Calculated properties

| Crystal | Symmetry | Theory | Remark | net spin moment [μB/atom] | measured |
|---|---|---|---|---|---|
| Rb4Ni3Cl10 | I4/mmm | r2SCAN | - | 0.00 | - |
| Cs2RbRhF6 | Fm-3m, #225 | r2SCAN | - | 0.00 | - |
| Ca3AlSb3 | Pnma, #62 | r2SCAN+rVV10 | - | 0.00 | - |
| BaLuTa2N5 | P4/mmm, #123 | r2SCAN | - | 0.00 | - |
| AgBiOBr2 | P2_1/m, #11 | PBEsol | - | 0.00 | - |
| cubic perovskite TlCdCl3 | - | r2SCAN | - | 0.00 | - |
| YO(OH) | Pca21 | PBE | - | 0.00 | - |
| KOsF6 | R-3 | PBE | - | 0.00 | - |
| K2Cr2S5 | Fdd2, #43 | PBE | - | 0.00 | - |
| KLaMn2Ge2 | P4/nmm, #129 | r2SCAN | - | 0.00 | - |
| C4H4I2 | P-1 | r2SCAN+D4 | - | 0.00 | - |
| Mn2CoGa | R-3m, #166 | PBE | - | 0.00 | Mn2CoGa (F-43m): net moment = 0.512 μB/atom (at 2 K, by magnetometry, on a single crystal) |
| SrCdSb2 | P2_1/m, #11 | r2SCAN+rVV10 | - | 0.00 | - |
| FeO | R-3m | r2SCANh | - | 0.00 | - |
| calciborite (CaB2O4) | Pccn, #56 | r2SCAN | - | 0.00 | - |
| rhombohedral FeF3 | - | r2SCAN | - | 0.00 | - |
| HoAu4Zn2 | I4/mmm, #139 | vdW-DF3-opt2 | 4f moments left out | 0.00 | - |
| SBr2 | I4_1md, #109 | r2SCAN+rVV10 | - | 0.00 | - |
| Tl2Cu2HfSe4 | P4_2/mcm, #132 | r2SCAN+rVV10 | - | 0.00 | - |
| CsV2OSe2 | P4/mmm, #123 | r2SCAN+rVV10 | - | 0.00 | - |
| BaW3N6 | P6_3/m, #176 | r2SCAN | - | 0.00 | - |
| K2LiAlF6 | P-3m1, #164 | r2SCAN0 | - | 0.00 | - |
| Cs2RbYbCl5 | P4/mmm, #123 | r2SCAN+rVV10 | - | 0.00 | - |
| Be5SiAs2 | I-4m2, #119 | r2SCAN | - | 0.00 | - |